| formula | space group | case | theory | remark | result | lab value |
|---|---|---|---|---|---|---|
| Cu<sub>5</sub>Ir | C2/m | - | r2SCAN meta-GGA | - | volume 12.1 A^3/atom | - |
| Al<sub>2</sub>NiCo | P4/mmm | (110) slab, slab thickness = 6.0 Å | DFT (PBEsol) | - | work function Φ 4.87 eV | - |
| WSe2 | - | neutral Se vacancy in a sheet, 36-atom cell | DFT (PBEsol) | - | E<sub>vac</sub> − E<sub>CBM</sub> 3.95 eV | - |
| ruthenium (Ru) | - | thin film exposing the (0001) face, ≈13 Å thick, Ru → Fe substitution at the outermost Ru sites | DFT (PBEsol) | - | thickness between the outermost atoms 10.39 Å | - |
| Cd<sub>4</sub>GeSiO<sub>8</sub> | P3m1 | F<sub>O</sub> (site 3 of 4), 12.5% F doping | vdW-DF-cx | - | computed widest DOS gap near the Fermi level E<sub>F</sub> 0.544 eV; computed electronic gap between occupied and empty levels 0.000 eV | - |
| SnLiSr | P6<sub>3</sub>/mmc | - | RPBE | - | DOS near E<sub>F</sub> (about ±0.4 eV) 0.215 states/eV per atom | - |
| ordered TiSi<sub>0.5</sub>Ge<sub>0.5</sub> | - | thin film exposing the (010) face, thickness: approx. 7 Å, indexing: ordered cell | DFT (PBEsol) | - | lattice parameter along the a axis 4.380 Å; lattice parameter b 8.385 Å; mean nearest-neighbor separation 2.613 Å; thickness between the outermost atoms 5.617 Å | - |
| ordered Sn<sub>0.5</sub>Ge<sub>0.5</sub>Te | Cm | (010) slab, slab thickness = 8.5 Å | HSE06@PBE | - | E<sub>vac</sub> − E<sub>CBM</sub> 3.80 eV | - |
| silicon (Si) | - | Al<sub>Si</sub>, 1.85% Al doping | r2SCAN meta-GGA | doubtful | M<sub>tot</sub> per cell 0.239 μ_B; highest spin moment of any atom 0.009 μ_B | - |
| Au<sub>2</sub>Ti | I4/mmm | vanadium replacing titanium, 1-in-9 replacement | DFT (PBEsol) | - | DOS near E<sub>F</sub> (about ±0.4 eV) 0.710 states/eV per atom; spin polarization around the Fermi energy 24.56 %; M<sub>tot</sub> per cell 3.78 μ_B; highest spin moment of any atom 1.830 μ_B | - |
| InTe | I4/mcm | neutral In-on-Te antisite, 32-atom cell, In-rich | PET-MAD-S 1.6 (machine-learned potential) | - | formation enthalpy 1.07 eV | - |
| galena (lead sulfide) | - | - | DFT-LDA | - | volume 25.0 A^3/atom | volume 26.06 Å³/atom (250 K, diffraction) |